[rVV10] rhombohedral GeBiTe₃ (R-3, #148): ΔHf = -0.15 eV per atom
[N12-SX] KSnH (Ama2): calculated band-gap energy = 0.97 eV
[PBEsol] tetragonal MgSc₂Cd (P4/mmm, #123), in the MgSc₂In lattice: lowest ω_opt(Γ) (< 0 if imaginary) = 119.9 cm⁻¹, basal-plane ρe-ph at room temperature = 30.69 micro-ohm cm, c-axis ρe-ph at room temperature = 33.95 micro-ohm cm, electron-phonon mass enhancement parameter λ = 0.349, electron mean free path λ (300 K) = 4.257 nm
[r2SCAN] LiCuInGaTe4 (I-4): effective mass of electrons = 0.14 m₀
[PBEsol] tetragonal Ti₂Pt₂Cu₂InAl (P-4m2, #115): C33 = 188.6 GPa, C44 = 91.24 GPa, Poisson's ratio (Hill) = 0.384, longitudinal sound speed in the polycrystalline material = 4.639 km/s, polycrystalline shear wave velocity = 2.011 km/s, θD from elastic constants = 275.3 K
[PBEsol] orthorhombic SrCa₂SSe₂ (Immm, #71): ΔHf = -2.09 eV per atom
[r2SCAN] orthorhombic Ra₂Zn₄AsP₃ (Amm2, #38): ρ_calc = 6.481 g/cm^3, ⟨dNN⟩ = 2.680 Å, cell parameter a = 5.763 Å, unit-cell edge length b = 5.761 Å, lattice parameter c = 13.60 Å, average distance from the Zn site to its 8 nearest neighbors = 2.689 Å
[HSE06] tetragonal MgHgZn₂Te₄ (I-42m, #121): calculated band-gap energy = 1.80 eV
[HSE06] tetragonal Al₅As₂Sb₃ (I-4m2, #119), +1% (001) biaxial strain: calculated minimum direct energy gap = 1.414 eV
[PBEsol] triclinic Au₄Se₄IBr₃ (P1, #1) (remark: without LO-TO splitting): highest optical phonon frequency at Γ = 244 cm⁻¹
[PBEsol] tetragonal Pb₂In₂O₅ (P4/mmm, #123) (remark: doubtful): mean electronic dielectric constant ε∞ = 7.754, long-wavelength refractive index n∞ averaged over polarisation directions = 2.785
[HSE06] triclinic HgGaAlTe₃Se (P1, #1) (remark: doubtful: it includes the strain energy of another functional's geometry): formation energy referenced to the I-4 phases of HgGaAlTe₄ and HgGaAlSe₄ = 7.289 meV atom⁻¹
[LDA] orthorhombic HfZr₂Pt₃Zn₃ (Amm2, #38) (remark: doubtful: it includes the strain energy of another functional's geometry): ΔHf = -0.81 eV per atom
[SOGGA] MgHg3SeTe3 (R3m), -0.8% biaxial strain in the (0001) plane (remark: without LO-TO splitting): highest optical phonon frequency at Γ = 261 cm⁻¹
[HSE06] monoclinic BaSr₂CaS₄ (P2/m, #10): calculated minimum direct energy gap = 3.306 eV
[PBEsol] ScHfTaO6 (P42nm): θD from elastic constants = 522.8 K
[PET-MAD-S 1.6 (machine-learned potential)] triclinic ZnAlGaSe₂STe (P1, #1): bulk modulus K = 42 GPa
[M06-2X] trigonal Hg₆S₃Se₂Te (P31m, #157): calculated minimum direct energy gap = 2.352 eV
[r2SCAN] tetragonal MgCuP (P4/nmm, #129): ρ_calc = 4.410 g/cm^3, ⟨dNN⟩ = 2.483 Å, cell parameter a = 3.822 Å, lattice parameter c = 6.125 Å, shortest interatomic distance involving Cu = 2.440 Å
[HSE06] tetragonal Pd₄GeSi (P4/mmm, #123): lowest ω_opt(Γ) (< 0 if imaginary) = 93.49 cm⁻¹
[PET-MAD-S 1.6+D3(BJ) (machine-learned potential)] SO2 (P1), at 2 GPa (remark: without LO-TO splitting): highest optical phonon frequency at Γ = 1300 cm⁻¹; vs experiment: SO2 (Aea2) at ambient pressure: highest zone-centre phonon 1322 cm⁻¹ (infrared absorption)
[vdW-DF-cx] triclinic Au₂P₂TeSe₃ (P1, #1): average volume per atom = 23.6 Å3/atom
[GFN1-xTB (tight binding)] tetragonal Pb₄ZnTeSe₄ (I4/m, #87): lowest ω_opt(Γ) (< 0 if imaginary) = 41.38 cm⁻¹
[optB86b-vdW] monoclinic In₃Al₂GaP₅Bi (Cm, #8) (remark: doubtful: it includes the strain energy of another functional's geometry): formation energy referenced to the Cm phases of In₃Al₃P₅Bi and In₃Ga₃P₅Bi = 1.474 meV atom⁻¹
[PBEsol] cubic TaAlF₆ (Fm-3m, #225) (remark: without LO-TO splitting): highest optical phonon frequency at Γ = 669 cm⁻¹
[HSE06] hexagonal Sc₂ZnAl₃ (P6₃/mmc, #194): calculated band-gap energy = 0.00 eV
[PBEsol] monoclinic Ca₂AlIn₃O₈ (Pm, #6): ΔHf = -2.23 eV per atom
[PBEsol+DMFT] tetragonal Mg₄IrMn (I422, #97): calculated band-gap energy = 0.00 eV
[G0W0+BSE] 1T-HfS₂ (P-3m1, #164), +1.5% (0001) biaxial strain: binding energy of the first direct exciton = 0.262 eV, lowest bright exciton energy = 2.756 eV, 589 nm refractive index with excitonic contributions included = 3.124; vs experiment: unstrained HfS2 (P-3m1): refractive index 2.49
[PBEsol] orthorhombic Hf₃Zr (Pmm2, #25): electrical resistivity at 300 K = 36.4 micro-ohm cm
[PBEsol] rhombohedral VCrO₂ (R-3m, #166), in the VMoO₂ lattice: net magnetization = 0.75 μ_B/atom
[PBEsol] monoclinic MgAu₂Al (Cm, #8): bulk modulus K = 108 GPa